Simulation summary

crystal	symmetry	case	functional	result	observed
Bi1 Zr2	I4/mmm	-	r2SCAN	formation enthalpy -0.42 eV atom⁻¹	-
K2 Li1 O4 V1	C2/m	-	HSE06	theoretical lowest direct bandgap 5.70 eV	-
cubic antiperovskite Mn3AgN	-	-	r2SCAN	density 7.31 g/cm³; crystal binding energy relative to isolated atoms 3.79 eV atom⁻¹; DOS at EF 0.249 per eV per atom	-
Ni1 Rh2 Th3	Cmcm	-	r2SCAN	density 11.68 g/cm³; formation energy ΔEcp relative to the most competing phases 11 meV per atom; crystal binding energy relative to isolated atoms 6.34 eV atom⁻¹; DOS at EF 0.60 per eV per atom	-
FrLiMgI4	I222	compare: mixture	PBEsol	GGA-PBEsol atomic volume 44.42 Å^3/atom; PBEsol formation enthalpy ΔHf at 0 K -1.214 eV atom⁻¹	-
B1 Fe2 O4	Pnma	-	r2SCAN	formation enthalpy -1.93 eV atom⁻¹	-
Fe1 Si1 Ti1	P-62m	NSP calculation	PBE	atomic volume 13.0 Å^3/atom	Fe1 Si1 Ti1 (Ima2): volume 13.23 Å³/atom (diffraction)
Au1 Mn4 Pt1	P4/mmm	-	r2SCAN	maximum atomic magnetic moment μ_max 3.98 μ_B; volume magnetization μ0M 0.00 T; magnitude of the spin polarisation P at the Fermi energy 0.0 %; lowest energy among non-FM spin configurations, referenced to FM -365 meV per magnetic atom	-
Cr1 Ir2 O9 Sr3	P4/mmm	-	r2SCAN	formation enthalpy -2.05 eV atom⁻¹	-
K2 O5 Ti2	Fddd	-	r2SCAN+U	atomic volume 16.4 Å^3/atom	-
Fe1 Mg1 S4 Sc1	Imma	-	r2SCAN	formation enthalpy -1.39 eV atom⁻¹	-
Co1 Pd2 Rh2 Sr1	Cmmm	-	r2SCAN	formation enthalpy -0.13 eV atom⁻¹	-
B1 Hf5 Sn2 Ta1	Amm2	-	r2SCAN	formation enthalpy -0.43 eV atom⁻¹	-
F8 Lu2 Pb1	C2/m	-	r2SCAN	density 8.27 g/cm³; formation energy ΔEcp relative to the most competing phases 12 meV per atom; crystal binding energy relative to isolated atoms 5.58 eV atom⁻¹	-
Pb1 Se1	P63/mmc	-	r2SCAN+rVV10	theoretical lowest direct bandgap 0.28 eV	Pb1 Se1 (rocksalt, Fm-3m): smallest direct gap 0.29 eV (300 K, direct)
rhombohedral CaUO4	-	-	r2SCAN+U	net magnetization 0.00 Bohr magnetons per atom	-
Au3 In1	R-3m	-	r2SCAN	net magnetization 0.00 Bohr magnetons per atom	-
S4 V1	C2/c	-	r2SCAN+rVV10	net magnetization 0.00 Bohr magnetons per atom	-
Ir1 Rh1 Si2 Y1	P4/nmm	-	r2SCAN	atomic volume 16.3 Å^3/atom	-
Ba3 S8 V2	R-3m	-	PBE	theoretical lowest direct bandgap 1.31 eV	-
Rh1 Tl8 Y2	P4/mmm	-	r2SCAN	shear modulus G 21.1 GPa; modulus of elasticity 57 GPa	-
Co1 Fe3 P2	Amm2	-	r2SCAN	density 7.34 g/cm³; formation energy ΔEcp relative to the most competing phases 12 meV per atom; crystal binding energy relative to isolated atoms 4.62 eV atom⁻¹; DOS at EF 0.31 per eV per atom	-
B14 Cr1 Mo4	R-3m	-	PBE	atomic volume 8.4 Å^3/atom	-
Co1 Rh1	P63/mmc	-	PBEsol	formation enthalpy 0.07 eV atom⁻¹	-